angelellite (Fe4As2O11) [P-1] by r2SCAN meta-GGA (remark: not the ground state) -> largest spin moment on one atom 4.168 μB [experiment: ordered moment = 4.37 μB (for Fe, neutron powder diffraction)]
GdTlSe₂ (11-20) [R-3m], 4.1-Å-thick slab by LDA+U+SOC -> largest spin moment on one atom 6.857 μB, largest orbital moment on one atom, in size 0.009 μB
CuMnBiSe₃ (010) [P2₁/m], 7.9-Å-thick slab by HISS (remark: not the ground state) -> largest spin moment on one atom 4.591 μB
3R-AgNiO2 [R-3m] by HSE06 hybrid DFT -> largest spin moment on one atom 1.200 μB [experiment: AgNiO2 (2H hexagonal, charge-ordered sqrt3 x sqrt3 cell, P6322): ordered moment = 1.522 μB (for Ni, 4 K, neutron powder diffraction)]
Ac₂CoSnO₆ [C2/m] by SOGGA (remark: not the ground state) -> largest spin moment on one atom 2.532 μB
BaTiF₅ [C2/c] by PBEsol+U -> largest spin moment on one atom 0.918 μB
NiWO4 [P2/c] by PBEsol+U (remark: not the ground state) -> largest spin moment on one atom 1.764 μB [experiment: ordered moment = 2.25 μB (single crystal, for Ni, single-crystal neutron diffraction)]
CoFCl [P2₁/m], two-dimensional structure, 2L by HSE06 hybrid DFT -> largest spin moment on one atom 2.688 μB
delafossite AgInO₂ [R-3m], chromium incorporated on the silver sublattice, doped with 25% chromium by r2SCAN meta-GGA (remark: doubtful: differences from other cells or methods may come from unequal k-meshes, smearings or other settings) -> largest spin moment on one atom 3.446 μB
HoBi₂O₄Cl [P4/mmm] by DFT (PBEsol) -> largest spin moment on one atom 3.855 μB
V2AgO6 [P-1] by PBEsol+U -> largest spin moment on one atom 0.409 μB
Li2CuRhO4 [P2/m] by HSE06 hybrid DFT (remark: doubtful) -> largest spin moment on one atom 0.582 μB